Calculated properties

According to PBE, a sheet of ZrTe5 (+2.25% biaxial strain in its plane) (remark: doubtful) has a work function of 4.6 eV.
According to PBE, tetragonal Ta-Co-Ag compound TaCo₂Ag (#123) has a unit-cell parameter a of 4.019 Å, a unit-cell parameter c of 3.380 Å, a theoretical density of 12.37 g cm⁻³ and an average nearest-neighbour interatomic distance of 2.626 Å.
At the MACE-MPA-0 (machine-learned potential) level, tetragonal Ba-Pd-Cd-Ga compound BaPdCdGa₂ (#129) shows a Hill shear modulus of 18.19 GPa, a Young's modulus E in the Hill approximation of 48.21 GPa, a single-crystal elastic constant C11 of 76.61 GPa, a single-crystal elastic constant C12 of 18.42 GPa, a single-crystal elastic constant C13 of 40.05 GPa and a single-crystal elastic constant C33 of 65.17 GPa.
At the PET-OMat-S (machine-learned potential) level, trigonal scandium lutetium titanium oxide (ScLuTi₂O₆) (#164) (at a pressure of 5 GPa) shows a volume of 12 Å³ per atom.
According to PBE, monoclinic Y₂GeSiO₇ (#8) (-1.5% biaxial strain parallel to (010)) has a volume of 14 Å³ per atom.
According to r2SCAN, aluminum antimonide (AlSb) (remark: without LO-TO splitting) has a highest Γ-point phonon frequency of 315 1/cm. Experimentally, it has a highest zone-centre phonon of 319 cm⁻¹ (infrared reststrahlen reflectivity).
According to PBE, orthorhombic Mn-Co-Pd-Pt compound MnCoPd₃Pt₃ (#25) has a magnetization M of 1.0 μ_B/atom.
At the rSCAN level, CuInCr4S8 (F-43m) shows a magnetization M of 0.9 μ_B/atom.
At the PET-OMAD-S (machine-learned potential) level, monoclinic Si₅C₄Ge (#8) shows a min. optical phonon freq. at Γ (imag. as negative) of 133.9 1/cm.
According to r2SCAN, a sheet of NbTe2 has a work function of 5.2 eV.
According to PBE+rVV10L, CuSnO2 (P4mm) has an average Fermi velocity of 3.450 10⁵ m/s.
At the PET-OMat-S (machine-learned potential) level, monoclinic tantalum niobium tungsten silicide (TaNbWSi₆) (#3) shows a formation energy of -0.4 eV per atom.